Relaxed structures from a DFT study of Re on Al's site in MgAl2O4 (Fd-3m)

They can include metastable forms and reference structures, such as a clean host or a free molecule. Learned potentials proposed many of the starting structures, and made any amorphous part.

A periodic cell (Al23Mg12O48Re, charge +4), relaxed in r2SCAN with forces of up to 0.24 eV/Å left:
84
Lattice="-8.0847 -4.0424 4.0424 -4.0424 4.0424 8.0847 -4.0424 8.0847 -4.0424" pbc="T T T"
O -5.895 6.155 -1.928
Al -4.039 6.169 -1.915
O -9.991 3.955 -0.082
O -4.138 6.165 -0.081
O -5.942 7.953 -0.12
Al -2.021 2.019 0.025
Al -8.06 4.043 -0.021
Al -6.061 6.064 0
O -3.916 1.911 0.112
O -6.179 4.175 0.12
O -7.985 5.961 0.081
Mg -6.997 9.173 0.914
Mg -7.031 0.992 1.016
Mg -11.118 5.107 1.007
O -10.274 1.842 1.85
O -3.914 0.101 1.903
O -2.132 1.912 1.92
O -8 4.128 1.909
Al -8.083 5.954 1.916
O -6.227 5.971 1.928
Al -2.026 0.023 2.008
Al -4.041 2.021 2.021
Al -6.054 4.018 2.035
O -8.183 -0.091 2.124
Al -10.006 -0.016 2.122
O -5.95 2.13 2.124
O -4.167 3.941 2.14
O -12.208 3.955 2.133
O -9.932 6.244 2.192
O -8.14 8.031 2.157
Mg -5.055 -0.993 2.991
Mg -9.09 2.976 3.035
Mg -4.956 6.999 2.959
O -8.201 -1.889 3.925
O -10.002 -0.091 3.943
O -4.166 2.131 3.93
O -5.96 3.923 3.934
Al -8.084 0 4.042
Al -6.06 2.022 4.018
Al -4.04 4.042 4.042
Al -10.211 5.956 4.041
O -8.15 6.201 3.97
O -9.965 8.03 3.984
Re -8.082 8.087 4.038
O -6.165 0.09 4.141
Al -12.146 4.042 4.063
O -10.215 4.129 4.124
O -12.044 5.962 4.139
O -6.198 8.144 4.099
O -8.015 9.97 4.112
O -7.965 1.889 4.161
Mg -11.11 0.992 5.094
Mg -7.008 4.984 5.117
Mg -11.209 9.172 5.126
O -12.004 4.175 5.944
O -10.196 5.972 5.896
O -8.021 8.142 5.924
Al -6.165 0.016 5.962
O -7.986 0.091 5.961
O -6.16 1.864 5.967
O -3.932 4.161 5.962
Al -8.108 2.023 6.065
Al -10.09 4.019 6.071
Al -12.124 6.064 6.063
O -10.002 2.13 6.175
O -8.191 3.924 6.165
O -14.052 6.156 6.23
O -5.965 6.219 6.161
O -12.244 7.953 6.182
Mg -5.116 3.102 7.009
Mg -9.135 -0.992 7.07
Mg -9.165 7 7.167
O -8.196 2.132 7.959
O -9.986 3.941 7.958
O -12.204 6.166 7.986
Al -10.104 2.021 8.085
Al -8.084 4.042 8.086
Al -14.036 6.17 8.086
O -10.222 0.101 8.212
O -12.013 1.911 8.21
O -6.164 4.161 8.193
O -10.206 1.912 9.994
Al -10.117 0.024 10.1
Al -12.102 2.02 10.105

A periodic cell (Al23Mg12O48Re, charge +2, atomic moments summing to 1.9 μB), relaxed in r2SCAN with forces of up to 0.21 eV/Å left:
84
Lattice="-8.0847 -4.0424 4.0424 -4.0424 4.0424 8.0847 -4.0424 8.0847 -4.0424" pbc="T T T"
Al -4.028 6.146 -1.947
O -5.92 6.17 -1.92
O -9.98 3.956 -0.103
O -4.147 6.178 -0.086
O -5.956 7.963 -0.111
Al -2.022 2.02 0.011
Al -8.061 4.042 -0.022
Al -6.061 6.064 0
O -3.924 1.911 0.109
O -6.166 4.164 0.111
O -7.975 5.949 0.086
Mg -7.049 1.006 1.013
Mg -11.129 5.069 0.997
Mg -7.037 9.136 0.963
O -3.925 0.106 1.908
O -10.218 1.896 1.905
O -2.132 1.912 1.914
O -7.98 4.13 1.896
Al -8.095 5.981 1.947
O -6.202 5.957 1.92
Al -2.027 0.014 2.016
Al -4.04 2.021 2.021
Al -6.053 4.029 2.026
O -8.181 -0.098 2.132
Al -10.031 0.008 2.096
O -5.948 2.13 2.128
O -4.155 3.937 2.135
O -12.227 3.956 2.145
O -9.99 6.189 2.136
O -8.192 7.948 2.081
Mg -5.053 -1.006 3.009
Mg -9.079 3.015 3.045
Mg -5.002 7.032 2.995
O -8.202 -1.902 3.923
O -9.993 -0.098 3.945
O -4.157 2.131 3.932
O -5.955 3.928 3.935
O -8.218 6.097 3.904
O -10.043 7.95 3.933
Al -8.083 0 4.042
Al -6.058 2.022 4.031
Al -4.039 4.043 4.041
Al -10.178 5.98 4.03
Re -8.084 8.083 4.041
O -6.173 0.098 4.14
Al -12.147 4.042 4.063
O -10.227 4.129 4.145
O -12.039 5.949 4.15
O -7.963 1.902 4.162
O -6.124 8.219 4.152
O -7.947 10.071 4.181
Mg -11.112 1.006 5.076
Mg -7.042 5.015 5.084
Mg -11.163 9.137 5.089
O -10.204 5.957 5.922
Al -6.135 -0.008 5.989
O -7.985 0.098 5.952
O -6.159 1.876 5.965
O -12.014 4.164 5.958
O -3.934 4.157 5.956
O -7.973 8.222 6.002
Al -8.093 2.022 6.067
Al -10.098 4.029 6.072
Al -12.125 6.064 6.063
O -9.997 2.13 6.177
O -8.19 3.928 6.171
O -14.046 6.17 6.205
O -5.964 6.209 6.162
O -12.236 7.963 6.169
Mg -5.081 3.069 7.043
Mg -9.116 -1.006 7.072
Mg -9.128 7.033 7.121
O -8.192 2.131 7.968
O -9.99 3.937 7.97
O -12.211 6.178 7.977
Al -10.104 2.021 8.085
Al -8.084 4.043 8.086
Al -14.072 6.148 8.097
O -10.218 0.106 8.199
O -12.016 1.912 8.201
O -6.168 4.157 8.192
O -10.211 1.913 9.992
Al -10.109 0.014 10.097
Al -12.114 2.02 10.103

A periodic cell (Al23Mg12O48Re, atomic moments summing to 1.9 μB), relaxed in r2SCAN with forces of up to 0.28 eV/Å left:
84
Lattice="-8.0847 -4.0424 4.0424 -4.0424 4.0424 8.0847 -4.0424 8.0847 -4.0424" pbc="T T T"
Al -3.997 6.129 -1.96
O -5.932 6.176 -1.917
O -9.955 3.965 -0.122
O -4.16 6.197 -0.067
O -5.974 7.969 -0.103
Al -2.02 2.022 -0.001
Al -8.051 4.043 -0.032
Al -6.061 6.063 -0.001
O -3.928 1.91 0.108
O -6.149 4.158 0.102
O -7.963 5.93 0.067
Mg -7.067 1.013 1.014
Mg -11.148 5.016 0.978
Mg -7.071 9.107 1.007
O -3.933 0.108 1.91
O -2.135 1.91 1.911
O -7.961 4.12 1.872
O -6.191 5.952 1.916
Al -2.024 0.002 2.024
O -10.164 1.95 1.961
Al -4.04 2.021 2.021
Al -6.056 4.041 2.017
Al -8.126 5.997 1.96
O -8.241 7.886 1.972
O -8.172 -0.107 2.147
Al -10.061 0.038 2.063
O -5.945 2.133 2.132
O -4.148 3.935 2.133
O -10.044 6.135 2.081
O -12.247 3.964 2.17
Mg -5.055 -1.012 3.027
Mg -5.048 7.063 3.031
Mg -9.06 3.068 3.065
O -8.282 5.982 3.844
O -8.202 -1.92 3.923
O -4.152 2.133 3.934
O -5.952 3.933 3.934
O -10.155 7.885 3.884
O -9.977 -0.107 3.952
Al -8.083 0 4.042
Al -6.06 2.021 4.044
Al -4.041 4.042 4.043
Al -10.166 5.997 3.999
Re -8.083 8.085 4.041
O -6.188 0.107 4.133
Al -12.156 4.042 4.074
O -7.963 1.919 4.162
O -10.253 4.12 4.163
O -12.059 5.929 4.162
O -6.01 8.284 4.201
O -7.883 10.188 4.241
Mg -11.111 1.013 5.057
Mg -7.073 5.063 5.052
Mg -11.117 9.107 5.054
O -7.993 0.107 5.936
O -10.208 5.951 5.934
Al -6.104 -0.038 6.022
O -6.166 1.887 5.959
O -12.023 4.158 5.976
O -3.932 4.152 5.955
Al -8.082 2.02 6.065
Al -10.108 4.041 6.068
Al -12.124 6.064 6.063
O -7.924 8.282 6.111
O -9.994 2.133 6.18
O -8.19 3.933 6.173
O -14.041 6.176 6.192
O -5.957 6.198 6.167
O -12.227 7.969 6.151
Mg -9.098 -1.012 7.07
Mg -5.05 3.021 7.075
Mg -9.094 7.063 7.077
O -8.191 2.134 7.973
O -9.993 3.935 7.976
O -12.191 6.198 7.965
Al -10.104 2.021 8.084
Al -8.082 4.043 8.084
Al -14.084 6.13 8.127
O -10.215 0.107 8.193
O -12.017 1.909 8.196
O -6.171 4.152 8.192
O -10.214 1.91 9.989
Al -10.099 0.002 10.1
Al -12.126 2.022 10.105

A periodic cell (Al23Mg12O48Re, charge -2), relaxed in r2SCAN with forces of up to 0.41 eV/Å left:
84
Lattice="-8.0847 -4.0424 4.0424 -4.0424 4.0424 8.0847 -4.0424 8.0847 -4.0424" pbc="T T T"
Al -6.078 8.096 -1.98
Al -3.99 6.143 -1.945
O -5.945 6.22 -1.866
O -9.886 4.002 -0.157
Al -8.013 4.057 -0.06
Al -2.029 2.003 -0.018
O -7.94 5.911 0.047
Al -6.067 6.089 0.019
O -4.172 6.225 -0.029
O -6.012 8 -0.04
O -3.937 1.905 0.094
O -6.111 4.161 0.095
Mg -11.198 4.907 0.929
Mg -7.084 1.012 1.013
Mg -7.142 9.093 1.172
O -8.394 7.799 1.801
O -3.946 0.112 1.911
O -2.148 1.913 1.908
O -7.933 4.121 1.856
O -6.191 5.951 1.917
Al -10.081 0.074 2.046
O -10.112 1.996 2.016
Al -4.045 2.017 2.025
Al -6.051 4.053 2.004
O -10.098 6.015 2.029
Al -8.164 6.005 1.956
O -8.177 -0.128 2.141
O -5.946 2.135 2.122
O -4.142 3.927 2.135
O -12.284 4.003 2.241
Mg -5.049 -1.024 3.051
Mg -9.055 3.138 3.072
Mg -5.129 7.104 3.071
O -10.329 7.798 3.734
O -8.316 6.014 3.812
O -8.22 -1.947 3.907
O -9.987 -0.128 3.949
O -4.163 2.124 3.947
O -5.965 3.942 3.922
Al -8.115 -0.003 4.013
Al -6.088 2.019 4.026
Al -10.172 6.005 3.964
Re -8.177 8.262 3.951
O -6.251 0.108 4.07
O -7.999 1.931 4.129
Al -4.05 4.029 4.054
Al -12.188 4.056 4.114
O -10.272 4.121 4.195
O -12.081 5.91 4.188
O -5.969 8.348 4.262
O -7.776 10.42 4.352
Mg -11.115 1.011 5.043
Mg -7.111 5.096 5.017
Mg -10.954 9.092 4.987
O -8.058 0.108 5.877
O -6.234 1.899 5.893
O -10.211 5.951 5.937
Al -6.151 -0.079 5.977
Al -8.102 2.019 6.04
O -3.937 4.128 5.956
O -12.032 4.161 6.017
Al -14.109 8.096 6.05
Al -10.123 4.053 6.077
Al -12.108 6.088 6.061
O -12.167 8 6.116
O -10.006 2.135 6.182
O -8.206 3.942 6.162
O -13.995 6.22 6.184
O -5.974 6.189 6.154
O -7.865 8.349 6.16
Mg -9.057 7.104 6.998
Mg -9.076 -1.024 7.078
Mg -5.031 2.863 7.097
O -8.18 2.124 7.966
O -9.993 3.927 7.986
O -12.157 6.225 7.956
Al -10.102 2.017 8.083
Al -8.074 4.029 8.078
Al -14.073 6.142 8.139
O -10.217 0.112 8.182
O -12.033 1.904 8.19
O -6.172 4.128 8.191
O -10.219 1.913 9.98
Al -12.146 2.003 10.099

A periodic cell (Al23Mg12O48Re, charge -1, atomic moments summing to 0.9 μB), relaxed in r2SCAN with forces of up to 0.30 eV/Å left:
84
Lattice="-8.0847 -4.0424 4.0424 -4.0424 4.0424 8.0847 -4.0424 8.0847 -4.0424" pbc="T T T"
Al -3.997 6.139 -1.968
O -5.945 6.194 -1.91
O -9.934 3.986 -0.145
Al -8.041 4.048 -0.052
O -4.177 6.213 -0.059
O -6.001 7.983 -0.087
Al -2.03 2.025 -0.011
Al -6.069 6.071 -0.003
O -3.938 1.914 0.097
O -6.136 4.157 0.084
O -7.958 5.923 0.051
Mg -7.081 1.023 1.005
Mg -11.174 4.974 0.953
Mg -7.109 9.096 1.064
O -7.95 4.112 1.846
O -3.945 0.115 1.904
O -2.148 1.916 1.906
O -6.192 5.946 1.904
O -8.314 7.848 1.902
Al -2.036 0.007 2.034
O -10.142 1.998 1.986
Al -4.048 2.025 2.017
Al -6.059 4.046 2.002
Al -8.143 6 1.959
O -10.081 6.089 2.047
Al -10.059 0.079 2.069
O -5.948 2.135 2.128
O -4.151 3.935 2.129
O -8.166 -0.105 2.152
O -12.273 3.987 2.194
Mg -5.056 -1.016 3.03
Mg -9.053 3.116 3.075
Mg -5.109 7.084 3.055
O -8.322 5.928 3.805
O -10.225 7.848 3.814
O -8.214 -1.925 3.914
O -4.159 2.135 3.937
O -5.961 3.939 3.929
O -9.975 -0.105 3.962
Al -8.093 0.004 4.034
Al -6.07 2.023 4.041
Al -4.051 4.046 4.041
Al -10.168 6 3.985
Re -8.099 8.105 4.029
O -6.212 0.111 4.106
Al -12.18 4.048 4.086
O -7.972 1.933 4.155
O -10.282 4.112 4.178
O -12.077 5.923 4.169
O -5.969 8.329 4.251
O -7.851 10.279 4.277
Mg -11.123 1.023 5.047
Mg -7.095 5.089 5.033
Mg -11.064 9.096 5.019
O -8.021 0.111 5.915
O -6.179 1.888 5.948
O -3.94 4.152 5.949
O -10.223 5.946 5.935
Al -6.13 -0.075 5.998
O -12.044 4.157 5.992
Al -8.086 2.024 6.058
Al -10.126 4.046 6.068
Al -12.131 6.071 6.059
O -12.215 7.983 6.126
O -10 2.135 6.179
O -8.199 3.939 6.167
O -14.038 6.194 6.182
O -5.964 6.205 6.163
O -7.877 8.33 6.159
Mg -9.073 7.084 7.019
Mg -9.098 -1.016 7.071
Mg -5.045 2.997 7.083
O -8.191 2.135 7.969
O -9.998 3.935 7.977
O -12.187 6.213 7.951
Al -10.111 2.025 8.08
Al -8.087 4.045 8.077
Al -14.096 6.139 8.131
O -10.223 0.115 8.183
O -12.031 1.915 8.189
O -6.178 4.153 8.188
O -10.222 1.916 9.98
Al -10.093 0.007 10.091
Al -12.138 2.025 10.098

A periodic cell (Al23Mg12O48Re, charge +1, atomic moments summing to 2.9 μB), relaxed in r2SCAN with forces of up to 0.28 eV/Å left:
84
Lattice="-8.0847 -4.0424 4.0424 -4.0424 4.0424 8.0847 -4.0424 8.0847 -4.0424" pbc="T T T"
Al -4.013 6.126 -1.956
O -5.924 6.167 -1.919
O -9.973 3.951 -0.111
O -4.152 6.186 -0.079
O -5.962 7.965 -0.11
Al -2.021 2.023 0.004
Al -8.06 4.042 -0.023
Al -6.061 6.064 0
O -3.926 1.91 0.111
O -6.161 4.162 0.11
O -7.971 5.942 0.079
Mg -7.057 1.01 1.014
Mg -11.135 5.042 0.99
Mg -7.053 9.119 0.981
O -3.928 0.106 1.909
O -10.195 1.93 1.93
O -2.134 1.909 1.911
O -7.972 4.133 1.89
O -6.199 5.96 1.918
Al -2.024 0.004 2.02
Al -4.04 2.021 2.021
Al -6.056 4.038 2.022
Al -8.11 6.001 1.955
O -8.231 7.934 2.019
O -8.174 -0.101 2.141
Al -10.043 0.027 2.082
O -5.947 2.133 2.131
O -4.152 3.937 2.133
O -10.013 6.154 2.112
O -12.235 3.952 2.152
Mg -5.055 -1.01 3.016
Mg -5.021 7.05 3.012
Mg -9.073 3.043 3.052
O -8.2 -1.912 3.924
O -4.154 2.132 3.932
O -5.952 3.929 3.934
O -8.233 6.062 3.891
O -10.107 7.935 3.894
O -9.983 -0.101 3.951
Al -8.082 0 4.042
Al -6.06 2.019 4.038
Al -4.039 4.042 4.041
Al -10.17 6.001 4.015
Re -8.082 8.086 4.043
O -6.182 0.101 4.133
Al -12.147 4.042 4.065
O -7.965 1.913 4.16
O -10.235 4.133 4.153
O -12.046 5.942 4.153
O -6.058 8.235 4.19
O -7.933 10.108 4.193
Mg -11.111 1.01 5.068
Mg -7.051 5.026 5.074
Mg -11.144 9.119 5.072
O -7.992 0.101 5.942
O -10.206 5.96 5.926
Al -6.123 -0.027 6.002
O -6.163 1.883 5.962
O -12.015 4.162 5.963
O -3.932 4.156 5.954
Al -8.087 2.019 6.065
Al -10.102 4.038 6.069
Al -12.125 6.063 6.063
O -7.935 8.235 6.067
O -9.994 2.133 6.178
O -8.191 3.929 6.173
O -14.043 6.167 6.2
O -5.96 6.202 6.165
O -12.235 7.965 6.163
Mg -9.109 -1.01 7.07
Mg -5.072 3.059 7.053
Mg -9.113 7.05 7.104
O -8.193 2.133 7.971
O -9.992 3.936 7.972
O -12.205 6.185 7.973
Al -10.103 2.021 8.084
Al -8.084 4.042 8.086
Al -14.081 6.126 8.112
O -10.216 0.106 8.197
O -12.014 1.91 8.198
O -6.171 4.157 8.193
O -10.214 1.909 9.991
Al -10.105 0.004 10.1
Al -12.121 2.023 10.104

A periodic cell (Al23Mg12O48Re, charge +3, atomic moments summing to 1 μB), relaxed in r2SCAN with forces of up to 0.16 eV/Å left:
84
Lattice="-8.0847 -4.0424 4.0424 -4.0424 4.0424 8.0847 -4.0424 8.0847 -4.0424" pbc="T T T"
Al -4.038 6.143 -1.939
O -5.917 6.17 -1.915
O -9.991 3.968 -0.094
O -4.14 6.17 -0.084
O -5.948 7.963 -0.108
Al -2.019 2.016 0.023
Al -8.062 4.047 -0.02
Al -6.062 6.064 0
O -3.916 1.911 0.112
O -6.176 4.164 0.108
O -7.983 5.957 0.083
Mg -7.031 9.149 0.946
Mg -7.045 1 1.012
Mg -11.128 5.094 1.01
O -3.919 0.105 1.905
O -10.231 1.86 1.864
O -2.128 1.91 1.919
O -7.994 4.134 1.898
Al -8.085 5.984 1.938
O -6.207 5.957 1.914
Al -2.024 0.016 2.019
Al -4.04 2.021 2.021
Al -6.056 4.026 2.023
O -8.195 -0.094 2.122
Al -10.034 -0.004 2.132
O -5.952 2.132 2.123
O -4.162 3.938 2.137
O -12.213 3.951 2.144
O -8.177 7.966 2.1
O -9.977 6.225 2.178
Mg -5.052 -1.001 2.994
Mg -9.08 2.99 3.032
Mg -4.969 7.002 2.959
O -8.2 -1.894 3.923
O -4.164 2.132 3.93
O -5.96 3.928 3.932
O -8.18 6.142 3.918
O -9.995 -0.096 3.96
Al -8.082 0 4.042
Al -6.061 2.027 4.019
Al -4.042 4.041 4.04
Al -10.181 5.948 4.036
O -9.955 8.032 3.991
Re -8.083 8.084 4.043
O -6.17 0.097 4.124
Al -12.146 4.037 4.062
O -10.217 4.117 4.136
O -12.029 5.959 4.146
O -6.212 8.137 4.093
O -7.965 1.895 4.161
O -7.985 10.027 4.167
Mg -11.113 1.001 5.09
Mg -7.03 5.003 5.098
Mg -11.196 9.168 5.126
O -10.193 5.966 5.905
Al -6.131 0.004 5.952
O -7.97 0.094 5.962
O -6.152 1.867 5.963
O -12.005 4.171 5.952
O -3.936 4.162 5.956
O -7.989 8.203 5.984
Al -8.094 2.02 6.067
Al -10.091 4.022 6.073
Al -12.125 6.064 6.063
O -9.996 2.128 6.179
O -8.187 3.923 6.17
O -14.057 6.161 6.222
O -5.97 6.217 6.163
O -12.245 7.956 6.175
Mg -5.092 3.082 7.029
Mg -9.12 -0.999 7.072
Mg -9.134 7.021 7.139
O -8.192 2.131 7.965
O -9.987 3.939 7.964
O -12.222 6.168 7.981
Al -10.104 2.021 8.085
Al -8.081 4.044 8.087
Al -14.07 6.18 8.09
O -10.22 0.103 8.205
O -12.016 1.912 8.204
O -6.163 4.157 8.195
O -10.212 1.914 9.99
Al -10.117 0.02 10.096
Al -12.114 2.023 10.102

A periodic cell (Al23Mg12O48Re, charge -2), relaxed in r2SCAN with forces of up to 0.19 eV/Å left:
84
Lattice="-8.0847 -4.0424 4.0424 -4.0424 4.0424 8.0847 -4.0424 8.0847 -4.0424" pbc="T T T"
Al -3.971 6.132 -1.954
Al -6.076 8.085 -1.996
O -5.937 6.194 -1.902
O -9.917 3.982 -0.156
Al -8.023 4.041 -0.064
O -6.012 7.98 -0.075
Al -2.01 2.017 0
O -7.945 5.905 0.031
Al -6.062 6.061 -0.004
O -4.181 6.222 -0.039
O -3.928 1.914 0.092
O -6.113 4.143 0.063
Mg -7.091 1.02 1.008
Mg -11.173 4.933 0.953
Mg -7.12 9.071 1.12
O -7.928 4.098 1.824
O -3.944 0.113 1.908
O -2.142 1.911 1.914
O -6.186 5.926 1.891
Al -8.149 5.993 1.949
O -8.346 7.809 1.858
O -10.112 2.042 2.017
Al -4.041 2.022 2.02
Al -6.049 4.04 1.989
O -10.099 6.056 2.028
Al -10.043 0.087 2.081
O -5.939 2.131 2.129
O -4.138 3.929 2.131
O -8.137 -0.116 2.18
O -12.281 3.982 2.208
Mg -5.052 -1.017 3.047
Mg -9.03 3.16 3.095
Mg -5.176 7.096 3.081
O -8.358 5.85 3.766
O -10.26 7.811 3.78
O -8.194 -1.94 3.932
O -4.151 2.131 3.948
O -5.956 3.95 3.931
O -9.946 -0.117 3.988
Al -8.08 0.001 4.046
Al -6.067 2.03 4.047
Al -4.049 4.045 4.047
Al -10.175 5.994 3.978
O -6.213 0.122 4.105
Al -12.189 4.041 4.103
Re -8.067 8.052 4.052
O -7.965 1.944 4.16
O -10.301 4.098 4.197
O -12.093 5.905 4.18
O -7.822 10.278 4.302
Mg -11.117 1.02 5.035
Mg -7.099 5.153 5.026
Mg -11.007 9.072 5.005
O -8.02 0.122 5.913
O -6.179 1.892 5.946
O -10.232 5.928 5.939
Al -6.114 -0.084 6.01
O -12.061 4.144 6.012
O -3.928 4.14 5.957
Al -14.12 8.086 6.05
Al -8.078 2.03 6.058
Al -10.136 4.04 6.076
Al -12.128 6.061 6.063
O -12.199 7.981 6.112
O -9.996 2.132 6.186
O -8.194 3.951 6.169
O -14.026 6.195 6.188
O -5.934 6.195 6.192
O -7.809 8.364 6.239
Mg -9.042 7.095 6.952
Mg -9.078 -1.016 7.074
Mg -5.024 2.954 7.1
O -12.161 6.223 7.943
O -8.177 2.132 7.974
O -9.993 3.931 7.986
Al -10.106 2.023 8.083
Al -8.077 4.045 8.077
O -10.217 0.115 8.182
O -12.034 1.915 8.196
O -6.167 4.139 8.196
Al -14.079 6.132 8.152
O -13.965 4.323 8.36
O -10.212 1.912 9.982
Al -12.126 2.019 10.115

A periodic cell (Al51Mg26O104Re, charge +4), relaxed in r2SCAN:
182
Lattice="12.1271 4.0424 0 4.0424 0 12.1271 0 -12.1271 4.0424" pbc="T T T"
Mg 9.115 0.996 0.997
O 1.904 -2.144 1.905
O 9.999 -2.124 1.916
O 4.13 0.087 1.919
O 12.234 0.107 1.918
Al 2.021 -4.043 2.022
Al 8.087 -2.017 2.018
Al 6.072 -0.033 2.018
Al 12.125 2.021 2.02
O 3.93 -4.154 2.132
O 6.173 -1.919 2.125
O 7.969 -0.094 2.127
O 10.21 2.133 2.127
Mg 7.086 -5.041 3.012
Mg 3.032 -1.071 3.029
Mg 11.117 -1.011 3.046
O 6.173 -8.216 3.934
O 3.92 -5.954 3.934
O 12.019 -5.946 3.943
O 10.201 -4.153 3.935
O 7.972 -1.912 3.927
O 6.175 -0.113 3.915
O 12.014 2.127 3.927
Al 8.094 -8.09 4.033
Al 2.018 -6.054 4.017
Al 10.097 -6.066 4.035
O 2.133 -4.16 3.952
Al 4.046 -4.038 4.033
Al 12.086 -4.042 4.013
Al 6.072 -2.035 4.036
Al 8.097 -0.014 4.042
Al 10.111 2.009 4.038
O 4.131 -10.21 4.138
O 1.916 -7.996 4.131
O 1.918 0.087 4.129
O 9.993 -7.969 4.152
O 8.172 -6.174 4.158
O 5.96 -3.953 4.163
O 4.165 -2.14 4.159
O 12.247 -2.145 4.162
O 9.996 0.108 4.158
O 8.195 1.908 4.168
Mg 1.004 -11.124 5.043
Mg 5.146 -6.987 4.955
Mg 13.125 1.014 5.043
Mg 9.081 -3.031 5.053
Mg 5.14 0.914 5.135
Al 4.045 -10.231 5.947
Al 1.901 -8.082 5.943
O 9.99 -6.177 5.948
O 5.892 -10.202 5.973
O 8.191 -7.96 5.95
O 1.927 -6.234 5.971
O 12.217 -3.952 5.959
O 4.171 -3.935 5.956
O 5.957 -2.118 5.954
O 8.18 0.12 5.954
O 10.006 1.914 5.954
Al 10.113 -8.088 6.053
Al 8.109 -6.06 6.051
Al 6.071 -4.008 6.057
Al 4.043 -2.021 6.064
Al 12.092 -2.011 6.059
Al 10.106 0 6.063
Al 8.12 2.012 6.067
Al 14.142 4.008 6.069
O 2.192 -9.933 6.234
O 12.026 -8.186 6.18
O 3.985 -8.138 6.198
O 6.157 -5.967 6.237
O 7.966 -4.161 6.19
O 2.128 -1.924 6.172
O 10.206 -1.914 6.172
O 3.914 -0.108 6.17
O 12.032 -0.12 6.172
Mg 7.173 -9.186 6.987
Mg 2.945 -4.956 6.99
Mg 11.07 -5.052 7.071
Mg 7.088 -1.014 7.083
O 3.983 -9.973 8.023
O 10.211 -8.203 7.967
O 2.155 -8.141 8.026
O 7.995 -5.958 7.996
O 6.168 -4.129 7.997
O 3.92 -1.903 7.968
O 12.017 -1.907 7.959
O 10.217 -0.108 7.968
Al 1.902 -10.229 8.085
Re 4.042 -8.084 8.084
Al 12.094 -8.121 8.082
O 5.93 -8.028 8.143
O 4.101 -6.196 8.147
Al 6.184 -5.941 8.084
Al 8.119 -4.006 8.087
Al 10.101 -2.008 8.088
Al 4.039 -0.005 8.094
Al 12.116 0.014 8.085
Al 14.141 2.035 8.091
O 12.218 -6.169 8.172
O 10.001 -3.924 8.203
O 8.198 -2.127 8.199
O 5.952 0.118 8.175
O 14.037 0.113 8.211
O 12.24 1.912 8.199
Mg 9.142 -7.075 9.099
Mg 5.054 -2.971 9.098
Mg 9.095 1.011 9.081
Mg 13.04 -2.94 9.183
O 5.894 -6.235 9.935
O 14.056 -6.16 9.933
O 4.102 -8.03 9.971
O 12.247 -7.966 9.979
O 8.186 -3.94 9.989
O 10.003 -2.133 9.999
O 4.155 0.111 9.994
O 12.244 0.094 10
O 14.039 1.919 10.002
Al 12.103 -6.067 10.117
Al 10.099 -4.039 10.116
Al 8.088 -2.021 10.107
Al 6.064 0 10.104
Al 14.141 0.034 10.109
Al 12.126 2.017 10.108
O 6.158 -9.936 10.199
O 7.994 -8.176 10.21
Al 6.182 -8.088 10.226
O 10.222 -5.95 10.22
Al 4.04 -5.939 10.222
O 12.021 -4.167 10.218
O 3.956 -4.129 10.208
O 6.181 -1.898 10.223
O 14.32 -1.925 10.197
O 7.978 -0.106 10.209
O 10.214 2.124 10.211
Mg 11.132 -9.096 11.116
Mg 7.081 -5.045 11.126
Mg 11.097 -0.996 11.129
Mg 15.159 3.042 11.12
Mg 2.941 -9.181 11.213
O 7.965 -9.982 12.006
O 6.169 -8.174 12.037
O 14.253 -8.175 12.006
O 3.954 -5.959 12.032
O 12.04 -5.953 12.011
O 10.219 -4.158 12.017
O 7.977 -1.919 12.015
O 6.184 -0.1 12.025
O 14.276 -0.122 12.001
O 12.009 2.122 12.034
Al 10.115 -6.062 12.133
Al 12.118 -4.037 12.135
Al 6.064 -2.021 12.127
Al 8.084 -0.035 12.093
Al 10.114 2.014 12.097
O 4.165 -10.216 12.235
Al 6.067 -10.116 12.152
Al 8.125 -8.085 12.156
O 10.011 -7.974 12.233
O 8.193 -6.181 12.226
Al 4.043 -4.007 12.161
O 5.943 -3.942 12.229
O 14.039 -3.912 12.235
O 4.151 -2.123 12.239
O 12.246 -2.122 12.219
Al 14.141 -2.014 12.157
O 9.978 0.123 12.253
Mg 9.096 -3.043 13.134
Mg 5.05 -7.072 13.183
Mg 13.126 -7.086 13.156
O 5.948 -10.218 14.035
O 8.206 -7.97 14.038
O 9.998 -6.176 14.043
O 12.24 -3.921 14.029
Al 10.119 -8.088 14.141
Al 8.091 -6.056 14.138
Al 4.037 -10.114 14.158
Al 14.136 -4.04 14.155
O 3.922 -8.199 14.258
O 12.015 -8.206 14.267
O 6.179 -5.952 14.261
O 14.256 -5.952 14.253
Mg 7.078 -9.098 15.113
